First-principles data

Compound; Symmetry; Case; Functional; Remark; Result; lab value
ordered SnSe0.5Te1.5; -; sheet; DFT (PBEsol); -; E_f -0.07 eV atom⁻¹; -
O8 Si2 Ta1 Y1; I-4, No. 82; -; MACE-MPA-0 (machine-learned potential); -; "G_H 88.73 GPa; modulus of elasticity (Hill average) 232.2 GPa; elastic stiffness c11 378.3 GPa; elastic stiffness c12 169.7 GPa; elastic stiffness c13 129.7 GPa; elastic stiffness c33 253.7 GPa"; -
IrNi3GeSi3; Pm; -; SevenNet-l3i5 (machine-learned potential); without LO-TO splitting; highest phonon wavenumber at q = 0 (without LO–TO splitting) 375 cm⁻¹; -
MnFe5Ni6; P4/mmm; -; MEAM (force field); without LO-TO splitting; highest phonon wavenumber at q = 0 (without LO–TO splitting) 267 cm⁻¹; -
Ti3MoN2; Pc; -; DFT (PBE); -; E_f -1.09 eV atom⁻¹; -
Hf8 O13; R-3, No. 148; +1.6% biaxial strain in the (10-10) plane; PBE0@PBE; -; computed bandgap energy 2.05 eV; -
C1 O1 V8; P4/mmm, No. 123; at 6 GPa; DFT (PBE); -; cell volume per atom 12.0 Å³/atom; -
Al1 In2 N4 Y1; P3m1, No. 156; -; DFT (PBE); -; "orientationally averaged effective hole mass (harmonic average) 0.338 m0; G_H 44.15 GPa; modulus of elasticity (Hill average) 118.7 GPa; elastic stiffness c11 196.3 GPa; elastic stiffness c12 89.28 GPa"; -
Ga2 Ge2 Te5; P-3m1, No. 164; +2.4% biaxial strain in the (0001) plane, other dimensions held; rVV10; doubtful; E(ε) − E(0) 9.375 meV/atom; -
Cu1 Mn2 Si2; Pmma, No. 51; -; DFT (PBE); -; cell volume per atom 12.7 Å³/atom; -
LiPd4PBi2; P4/mmm; -; MACE-MPA-0 (machine-learned potential); -; lowest Γ-point phonon frequency excluding acoustic modes (imaginary reported as negative) -94.60 cm⁻¹; -
InGa2Sb3; C2221; -; MACE-MPA-0 (machine-learned potential); -; E_f -0.14 eV atom⁻¹; -
ordered Ge0.5Si0.5O2; I-4, No. 82; -; MACE-MPA-0 (machine-learned potential); -; cell volume per atom 16.3 Å³/atom; -
Ag5CuSn2; Pmm2; -1.5% uniaxial strain along [100]; DFT (PBE); -; "DOS near E_F (about ±0.2 eV) 0.301 states/eV per atom; uniaxial stress (+ tensile, − compressive) -1.038 GPa"; -
Ba2BiTaO6; C2/m; -; DFT (PBEsol); -; computed smallest direct gap 2.436 eV; Ba2BiTaO6 (R-3): band gap 3.2 eV (film, 40 nm, optical absorption)
Pb2SSe; -; sheet; revPBE; -; E_vac − E_CBM 2.96 eV; -
cubic perovskite calcium manganite; -; -; DFT (PBE); -; net spin moment 0.00 μB per atom; -
Hf3MoN2; Imm2; -; r2SCAN meta-GGA; -; DOS near E_F (about ±0.2 eV) 0.465 states/eV per atom; -
Se8 Sn1 W3; Pmm2, No. 25; -; r2SCAN meta-GGA; doubtful: it includes the strain energy of another functional's geometry; E_f -0.33 eV atom⁻¹; -
Sr2TiRuO6; P4/mmm; -; r²SCAN+rVV10; -; DOS near E_F (about ±0.2 eV) 0.130 states/eV per atom; -
Co8 Nb2 Ta1 Ti1; P3m1, No. 156; -; DFT (PBE); -; "DOS near E_F (about ±0.4 eV) 1.480 states/eV per atom; DOS spin polarization near E_F -9.96 %; maximum spin magnetic moment on a single atom 0.889 μB"; -
Fe1 Mn1 Ni6; P4/mmm, No. 123; -; DFT (PBE); -; cell volume per atom 11.2 Å³/atom; -
Hf1 Se1 Te1; -; sheet; DFT (PBE); doubtful: the gap is so narrow that the bands may be crossed or inverted; computed smallest direct gap 0.785 eV; -
KMgH3; Pm-3m; -0.75% biaxial strain in the (001) plane; SevenNet-l3i5 (machine-learned potential); without LO-TO splitting; highest phonon wavenumber at q = 0 (without LO–TO splitting) 951 cm⁻¹; -
Al1 As1 Ga1 Sb1; Pmm2, No. 25; -; MACE-MPA-0 (machine-learned potential); -; lowest Γ-point phonon frequency excluding acoustic modes (imaginary reported as negative) 70.14 cm⁻¹; -
TiCr3O6; R3; -; DFT (PBEsol); doubtful: it includes the strain energy of another functional's geometry; E_f -2.25 eV atom⁻¹; -
Ruddlesden-Popper Sr2HfO4; I4/mmm; -; DFT (PBE); -; "lattice parameter a 4.115 Å; lattice constant c 12.83 Å; crystallographic density D_x 6.388 g/cc; average distance from each atom to its closest neighbor 2.173 Å; minimum first-shell distance around Sr 2.417 Å; longest center-to-vertex distance in the Sr coordination polyhedron 2.417 Å"; -
Ge2 Li1 Na1 O10 Ta2; C2, No. 5; at 4 GPa; DFT (PBEsol); -; "longest center-to-vertex distance in the Ta coordination polyhedron 2.007 Å; relative volume change -4.692 %"; -
ordered Zr0.5Ti0.5O2; Pmma, No. 51; -; WC; -; computed bandgap energy 2.06 eV; Zr0.5Ti0.5O2 (alloy, Pbcn): band gap 3.65 eV (diffuse reflectance at room temperature)
Ge1 Hf1 O8 Si1 Zr1; I-4, No. 82; +3.38% shear strain between [110] and [001]; r²SCAN+SOC; -; computed smallest direct gap 4.733 eV; -
ordered Si0.5Ge0.5; P6_3/mmc, No. 194; -1.2% uniaxial strain along [11-20]; PET-OMat-S (machine-learned potential); -; lowest Γ-point phonon frequency excluding acoustic modes (imaginary reported as negative) 64.08 cm⁻¹; -
Ge2 N2 O1; Cmc2_1, No. 36; -; DFT (PBE); -; cell volume per atom 14.3 Å³/atom; volume 13.68 Å³/atom (diffraction)